First-principles data

compound & experiment & functional & volume per atom [Å3/atom] \\
\hline
zincite (ZnO) & volume = 11.90 Å³/atom (293 K, diffraction) & PBEsol & 12 \\